DFT results

| Crystal | Symmetry | Case | Functional | Result | expt. |
|---|---|---|---|---|---|
| AgCdCuS₄Si | I4̄ | - | GAM | energy of formation -0.4 eV per atom | - |
| IrSiZr | P6̄2m | - | PBEsol | energy of formation -1.1 eV per atom | - |
| GaOSc₃ | Pmmm | - | r2SCAN | computed band gap 0.0 eV | - |
| Co₃Pd₂Pt₃ | P3m1 | - | PBEsol | density of states within about 0.2 eV of the Fermi level 1.039 states/eV per atom; spin polarisation near the Fermi level -58.49 %; largest spin moment on one atom 2.012 μB | - |
| molybdenum ditelluride | P2₁/m | strained +3.38% in shear between [001] and [010] | rev-vdW-DF2 | computed band gap 0.0 eV | MoTe2 (P21/m): band gap = 0.01 eV (film, 1 layer, Arrhenius fit of resistance near charge neutrality) |
| Ca2SbI | P3m1 | - | LDA | mean electron mass 0.61 electron masses | - |
| MgCePd2P2 | P-3m1 | - | r2SCAN | density 6.973 g/cm³; mean distance to the nearest neighbour 2.574 Å; lattice constant a 4.146 Å; mean distance from the Pd site to its 3 nearest neighbours 2.442 Å | - |
| Fe₄NiPt | P6/mmm | - | OFR2 | density of states within about 0.2 eV of the Fermi level 1.263 states/eV per atom; spin polarisation near the Fermi level 3.34 %; largest spin moment on one atom 2.171 μB | - |